DFT results

According to LDA, cesium strontium chloride (P1, no. 1) (+2.25% [100]/[010] shear strain) has a theoretical band-gap energy of 4.6 eV.
According to r2SCAN, alpha-tin (Fd-3m, no. 227) ((001) plane strained biaxially by -1.5%) has a crystal density of 5.657 g/cc, a mean nearest-neighbor separation of 2.829 Å, a shortest Sn–X distance (X in the first shell) of 2.829 Å, a d_max from Sn to its first coordination shell of 2.829 Å and an out-of-plane strain ε_⊥ for the (001) orientation of 1.414 %. Experimentally, unstrained Sn (gray tin, Fd-3m) has a density of 5.75 g/cm³.
According to HSE06@PBE, Cs2AuInCl6 (Pmn21) (on the lattice of Cs2AuInBr6) has a theoretical lowest direct bandgap of 2.160 eV.
At the PBE level, magnesium metagermanate (I4/mcm, no. 140) (external pressure of 10 GPa) (remark: doubtful) shows a harmonic average of the effective mass of holes over crystal directions of 2.025 m_0.
At the PBE level, ordered K0.5Na0.5HS (Pm, no. 6) ((001) plane strained biaxially by -1%) shows a V/N of 21 A^3/atom.
At the SevenNet-l3i5 (machine-learned potential) level, Pt3NiSi4 (Pmc2_1, no. 26) ((001) plane strained biaxially by +1.5%) shows a strain energy of 4.026 meV per atom and an average in-plane stress (tensile positive) of 2.942 GPa.
According to r2SCAN, β-Zr2N2S has a V/N of 15 A^3/atom. In the lab, it shows a volume of 14.47 Å³/atom (diffraction).
At the HSE06@PBE level, SbAl5PAs5 (Cm) shows a theoretical band-gap energy of 0.6 eV.
According to PBE, Pb2TiSnO6 (I4mm, no. 107) ((001) plane strained biaxially by +1.5%) has a harmonic average of the effective mass of holes over crystal directions of 0.742 m_0, a strain energy of 3.100 meV per atom and an average in-plane stress (tensile positive) of 2.100 GPa.
At the PBE level, Cd3Bi2 (Pn-3m, no. 224) shows an E_f of 0.2 eV per atom.
According to SevenNet-l3i5 (machine-learned potential), Ge2ZrTiO6 (P4mm) (remark: without LO-TO splitting) has a highest Γ-point phonon frequency of 859 1/cm.
At the CHGNet 0.3.0 (machine-learned potential) level, zinc germanium nitride (P3m1, no. 156) (using the ZnSiN2 cell parameters) shows an incompressibility of 232 GPa.